With r2SCAN+DMFT at 600 K with a fixed double counting, paramagnetic, we obtain for Li<sub>4</sub>Fe<sub>3</sub>CoAs<sub>4</sub> in P-42m (double counting: fixed, bands: r2scan, kelvin: 600) a DMFT spectral gap in the paramagnetic state of 0.0 eV.
With r2SCAN meta-GGA, we obtain for Ta<sub>3</sub>V in Pnnm a formation energy per atom of 0.0 eV/atom.
With HSE06 with spin-orbit coupling, we obtain for ordered WGe<sub>0.5</sub>Si<sub>1.5</sub> in Pmma a SOC-included electronic gap at the HSE06 level of 0.00 eV.
With r2SCAN+U, we obtain for Cr<sub>3</sub>Nb<sub>2</sub>WO<sub>12</sub> in I4<sub>1</sub>md a shear modulus G of 110 GPa and a Young's modulus of 285 GPa.
With r2SCAN meta-GGA, we obtain for Sc2Ti7Mo3N15 in Cmc21 (no spin) a formation energy per atom of -1.5 eV/atom.
With r2SCAN+U, we obtain for ordered In<sub>0.5</sub>Ga<sub>0.5</sub>VO<sub>3</sub> in Ibca an atomic volume of 11 Å^3/atom.
Calculations on LiMg2Si4N7 in P21 with GW (G₀W₀@r2SCAN) yield a computed band gap of 6.6 eV.
Calculations on Ru<sub>3</sub>GaGe<sub>2</sub>(001) in P4/mmm with r2SCAN meta-GGA yield a surface formation energy of 1.8 J/m^2.
With HSE06 hybrid DFT, we obtain for GeO<sub>2</sub> in C2/m a computed E<sub>g</sub> (direct) of 4.14 eV, a mass density of 6.07 g/cm^3 and a decomposition energy ΔE<sub>d</sub> (compound minus competing phases) of 25 meV per atom. Experimentally, GeO2 (rutile structure, P42/mnm) has a density of 6.279 g/cm³ (298 K). Experimentally, GeO2 (rutile, P42/mnm) has a band gap of 4.68 eV (10 K, optical absorption).
Calculations on Ba(BF4)F in P21 with G₀W₀@r2SCAN, before the exciton yield a computed QP gap E<sub>g</sub> (G₀W₀, no e–h interaction) of 12.22 eV.
With PBEsol+DMFT at 600 K with a fixed double counting, paramagnetic, we obtain for ErCrCoSi<sub>2</sub> in P4/nmm (double counting: fixed, bands: pbesol, kelvin: 600) (remark: 4f levels left out; 4f moments left out) a DMFT spectral gap in the paramagnetic state of 0.0 eV, a DMFT mass enhancement of 2.17, a γ<sub>DMFT</sub> per f.u. of 25.4 mJ/(mol K²), a largest long-lived local moment along one axis in paramagnetic DMFT of 1.18 μ_B and a largest unscreened (instantaneous) local moment along one axis within DMFT of 2.31 μ_B.
With r2SCAN meta-GGA, we obtain for MgSnN2 in R-3m a decomposition energy ΔE<sub>d</sub> (compound minus competing phases) of 65 meV per atom.
Calculations on Cu2HfO4 in P-1 with r2SCAN meta-GGA yield a formation energy per atom of -2.0 eV/atom.
Calculations on Mg2CoSe3 in Cm with r2SCAN+rVV10 yield a magnetization M of 0.0 μB per atom.
With PBEsol+DMFT at 600 K with a fixed double counting, paramagnetic, we obtain for Fe<sub>5</sub>Sn in Cmmm (double counting: fixed, bands: pbesol, kelvin: 600) a DMFT spectral gap in the paramagnetic state of 0.0 eV, a largest long-lived local moment along one axis in paramagnetic DMFT of 2.35 μ_B and a largest unscreened (instantaneous) local moment along one axis within DMFT of 2.62 μ_B.
With r2SCAN meta-GGA, we obtain for Ba<sub>2</sub>NiPdO<sub>4</sub> in P2<sub>1</sub>/m a mass density of 5.99 g/cm^3, a decomposition energy ΔE<sub>d</sub> (compound minus competing phases) of 19 meV per atom and a cohesion energy of 4.94 eV/atom.
With r2SCAN meta-GGA, we obtain for K5BaNb6O18 in P4/mmm a formation energy per atom of -2.8 eV/atom.
Calculations on Ti2Co3IrIn2 in Pn-3m with DFT (PBEsol) yield a mass density of 10.21 g/cm^3, a decomposition energy ΔE<sub>d</sub> (compound minus competing phases) of 47 meV per atom and a density of states at the Fermi energy of 0.41 per eV per atom.
Calculations on Co<sub>2</sub>Te<sub>3</sub> in C2/m with r2SCAN+rVV10 yield a formation energy per atom of 0.0 eV/atom.
Calculations on AuGeP in P2<sub>1</sub>/c with r2SCAN+rVV10 yield a magnetization M of 0.0 μB per atom.
Calculations on MnIr<sub>8</sub> in I4/mmm with r2SCAN meta-GGA yield an E(lowest collinear) − E(spin spiral) of 0.0 meV per magnetic atom, a relative reduction in the energy cost of a spin twist due to competing magnetic couplings of 0.00 %, a deviation from collinearity of the nearest mutually rotated spins in the spin spiral of 0.00 deg and a spin-spiral rotation angle per unit length of 0 ° per nm.
With r2SCAN+rVV10, we obtain for MnSi<sub>2</sub>Bi in C2/m an atomic volume of 18 Å^3/atom.
With r2SCAN0, we obtain for LiAlH<sub>4</sub> in P2<sub>1</sub>/c (species: H2, floor: H2 0.35) a mean ΔE for complete H<sub>2</sub> loss of 0.53 eV per molecule and a theoretical gravimetric H<sub>2</sub> release capacity of 10.62 %.
With r2SCAN meta-GGA, we obtain for Zr₂Mn₂YLi₃N₆(001) surface in Cm (remark: may be polar) a surface formation energy of 1.1 J/m^2.